Computed values

r²SCAN+rVV10 predicts that Ag2GeTeSe2 (Imm2) has a ΔHf of -0.15 eV/atom.
HSE06 hybrid DFT gives Zn2MgS3 (No. 36) a theoretical minimum direct energy gap of 3.83 eV.
HSE06 hybrid DFT predicts that MoGdO4Cl (No. 12) has a theoretical energy gap of 3.92 eV.
r2SCAN meta-GGA predicts that 2H delafossite copper aluminum dioxide has a CB to CB+1 separation ΔE at the CBM k-point of 1.59 eV, a minimum splitting between the top two valence bands near the VBM of 0.00 eV, a minimum eigenvalue of the hole effective-mass tensor of 2.71 m_e, a largest principal effective mass of holes of 7.04 m_e, an absolute VBM offset between spin channels of 0.00 eV and a splitting between the top two valence bands at the VBM of 0.00 eV. In the lab, CuAlO2 (delafossite 3R, R-3m) shows a hole mass of 0.6 m_e (single crystal, in the basal plane, 300 K, ARPES).
r2SCAN meta-GGA predicts that Ti5C4N (No. 166) has a ΔHf of -1.19 eV/atom.
r2SCAN meta-GGA predicts that Gd2B4O9 (P-1) has an equilibrium crystal shape (ECS) elongation of 1.12, a flatness of the Wulff construction of 1.238, a Wulff area fraction of the main facet family of 27 %, a weighted surface energy γ̄ (Wulff shape) of 0.94 J/m², a 5 nm particle formation energy of -2.996 eV/atom and a Wulff crystal sphericity of 0.88.
the study of adsorption in HSE06 (starting from r²SCAN's structures) predicts that a (001)-oriented surface of GaTa5B2 (No. 140) has a ΔE_H* (HSE06) of -1.35 eV, a HSE06 adsorption energy of OH of -2.465 eV and a ΔE_ads(H) − ΔE_ads(OH) (HSE06) of 1.11 eV.
r2SCAN meta-GGA predicts that the neutral V_O defect in Nb4BaK3O12 (No. 229) (O-rich growth conditions) has a defect formation energy of 5.98 eV.
r2SCAN meta-GGA gives Ce3GaN (Pm-3m) (remark: the magnetic order is undecided) a largest atomic magnetic moment of 0.76 μB, a saturation magnetic polarisation Js of 0.27 T, a spin polarization ratio at the Fermi energy (absolute value) of 59 % and an energy by which FM order is favored over the best competing order of 3 meV per magnetic atom.
r2SCAN meta-GGA gives Al3BC3 (No. 185) a magnetic moment of 0.00 μB/atom.
r2SCAN meta-GGA gives a (001)-oriented surface of CdCu2SiSe3S (No. 8) (remark: may be polar) an E_surf of 0.96 J/m².
r2SCAN meta-GGA predicts that thortveitite-type nickel diarsenate has a theoretical energy gap of 2.77 eV.
r2SCAN meta-GGA predicts that a (0001)-oriented surface of Ga2Li3 (No. 166) has an E_surf of 0.66 J/m².
r²SCAN+rVV10 gives BiNi2S (No. 51) a magnetic moment of 0.00 μB/atom.
r2SCAN meta-GGA gives Ga3Y2Si (No. 25) a bulk modulus of 88 GPa.
r2SCAN meta-GGA gives BiO2 (dibismuth tetroxide) (No. 15) a rigidity modulus of 46 GPa and a Young's modulus E of 115 GPa.